{"compound": "GaAlB2N4", "space_group": "R3m", "method": "HSE06", "calculated energy band gap [eV]": 4.01}
{"compound": "GaLaSi", "space_group": "P-6m2, No. 187", "method": "LDA", "density of states within about 0.2 eV of the Fermi energy [states/eV per atom]": 0.250, "mean Fermi speed [10⁵ m/s]": 4.177}
{"compound": "ordered In0.5Al0.5N", "space_group": "R-3m, No. 166", "system": "+3.6% (0001) biaxial strain", "method": "PBEsol", "atomic volume [Å3/atom]": 11.0}
{"compound": "orthorhombic Bi2SiO5", "space_group": "Cmc21, No. 36", "system": "sheared by +3.6% between the [001] and [010] axes", "method": "HSE06+BSE", "n(589 nm) with excitonic effects": 2.295}
{"compound": "WGe2", "space_group": "I4/mmm, No. 139", "system": "uniaxially strained by +0.75% along [100]", "method": "r2SCAN", "density of states within about 0.2 eV of the Fermi energy [states/eV per atom]": 0.207, "mean Fermi speed [10⁵ m/s]": 4.601, "strain energy [meV/atom]": 0.762, "uniaxial tensile stress (negative in compression) [GPa]": 2.227}
{"compound": "Sr2RuH6", "space_group": "Fm-3m", "system": "+3% biaxial strain in the (001) plane", "method": "HSE06", "calculated energy band gap [eV]": 3.58}
{"compound": "Al2Ti", "space_group": "Cmmm, No. 65", "method": "HSE06", "atomic volume [Å3/atom]": 15.7, "observed": "volume = 16.09 Å³/atom (diffraction)"}
{"compound": "AuCa2P", "space_group": "Fm-3m, No. 225", "method": "rSCAN", "m_e* [m_e]": 0.17}
{"compound": "SnAlPt", "space_group": "F-43m, No. 216", "method": "PBEsol", "c44 [GPa]": 38.65, "intraband plasma frequency ω_p (isotropic average) [eV]": 7.000, "orientationally averaged ρλ figure of merit [10⁻¹⁶ Ω m²]": 10.65, "Hill-averaged Poisson ratio": 0.370, "polycrystalline longitudinal elastic wave velocity v_l [km s⁻¹]": 4.234, "v_t (polycrystal) [km s⁻¹]": 1.925}
{"compound": "TlCaSbBr2Cl4", "space_group": "C2, No. 5", "method": "r2SCAN", "remark": "doubtful", "m_e* [m_e]": 1.14}
{"compound": "ordered BaAl0.5In1.5O4", "space_group": "P3, No. 143", "method": "HSE06", "calculated energy band gap [eV]": 3.21}
{"compound": "SnMgPAs", "space_group": "Cc, No. 9", "method": "LDA", "directionally averaged hole effective mass (harmonic mean) [m_e]": 0.189}
{"compound": "GaIrMn", "space_group": "I4mm, No. 107", "method": "rev-vdW-DF2", "remark": "not the ground state", "calculated energy band gap [eV]": 0.00}
{"compound": "ordered Ge0.25Si0.75", "space_group": "P-6m2, No. 187", "method": "SOGGA11-X", "calculated lowest direct band-gap energy E_dir [eV]": 3.100}
{"compound": "Hg6S5Se", "space_group": "P3m1, No. 156", "method": "Stillinger-Weber (force field)", "Voigt–Reuss–Hill shear modulus [GPa]": 23.18, "aggregate Young's modulus Y (VRH) [GPa]": 62.18, "c11 [GPa]": 98.21, "c12 [GPa]": 51.56, "c13 [GPa]": 46.57, "c33 [GPa]": 102.7}
{"compound": "GaZnHfMg", "space_group": "Pmmm, No. 47", "system": "+0.75% (010) biaxial strain", "method": "mBEEF", "density of states within about 0.2 eV of the Fermi energy [states/eV per atom]": 0.335, "mean Fermi speed [10⁵ m/s]": 6.440, "strain energy [meV/atom]": 1.578, "avg. in-plane stress (+ = tension) [GPa]": 1.412}
{"compound": "AlGaZnSeTe3", "space_group": "P1, No. 1", "method": "HSE12", "m_e* [m_e]": 0.40}
{"compound": "ordered In0.25Ga0.5Al0.25Sb", "space_group": "Pmm2, No. 25", "method": "DD-RSH-CAM", "calculated energy band gap [eV]": 0.80}
{"compound": "Nb3Hf2N4", "space_group": "P-3m1, No. 164", "method": "OFR2", "E_form [eV/atom]": -1.49}
{"compound": "CoPd2Al3", "space_group": "P4/mmm", "method": "PBEsol", "net magnetic moment μ [μB per atom]": 0.06}
{"compound": "RhAlF6", "space_group": "R-3, No. 148", "system": "uniaxially strained by +1.5% along [1-100]", "method": "r2SCAN", "lowest optical-branch frequency at the BZ center (negative for an imaginary mode) [cm-1]": 164.9, "mean clamped-ion dielectric constant": 2.675, "n_∞ (orientational average)": 1.635}
{"compound": "ZnAuY4", "space_group": "P4/mmm, No. 123", "method": "LDA", "atomic volume [Å3/atom]": 24.5}
{"compound": "Mo2Ti2N3", "space_group": "I4/mmm, No. 139", "method": "r2SCAN", "room-temperature resistivity [μΩ·cm]": 24.3}
{"compound": "VHfS4", "space_group": "P-6m2", "system": "on the lattice of WHfS4", "method": "r2SCAN+D3(BJ)", "density of states within about 0.2 eV of the Fermi energy [states/eV per atom]": 0.078, "degree of spin polarisation around E_F [%]": 75.03, "maximum atom-resolved spin moment [Bohr magnetons]": 1.079}
{"compound": "AgV5", "space_group": "Cmmm, No. 65", "method": "PET-MAD-S 1.6 (machine-learned potential)", "Voigt–Reuss–Hill shear modulus [GPa]": 52.93, "aggregate Young's modulus Y (VRH) [GPa]": 143.5, "Hill-averaged Poisson ratio": 0.355, "polycrystalline longitudinal elastic wave velocity v_l [km s⁻¹]": 5.730, "v_t (polycrystal) [km s⁻¹]": 2.714, "Debye temperature derived from elastic moduli [K]": 377.5}
{"compound": "Ba2Zn2SiIn", "space_group": "P-6m2, No. 187", "method": "HSE06", "remark": "without LO-TO splitting", "highest optical phonon frequency at Γ [cm-1]": 231}
{"compound": "WTa4", "space_group": "I4/m, No. 87", "method": "HSE06", "atomic volume [Å3/atom]": 17.6}
{"compound": "Co2CuScC", "space_group": "P4/mmm, No. 123", "method": "SevenNet-l3i5 (machine-learned potential)", "atomic volume [Å3/atom]": 11.4}
{"compound": "ScAuS2", "space_group": "R-3m, No. 166", "system": "keeping the AuAlS2 lattice", "method": "SG4", "calculated lowest direct band-gap energy E_dir [eV]": 1.253}
{"compound": "ordered Ba0.5Sr0.5LaF5", "space_group": "C2, No. 5", "method": "r2SCAN", "atomic volume [Å3/atom]": 15.8}
{"compound": "A15 PtTi3", "method": "r2SCAN", "atomic volume [Å3/atom]": 15.8, "observed": "volume = 15.91 Å³/atom (diffraction)"}
{"compound": "Al2ZnTa", "space_group": "I-4m2, No. 119", "method": "r2SCAN+rVV10", "E_form [eV/atom]": -0.21}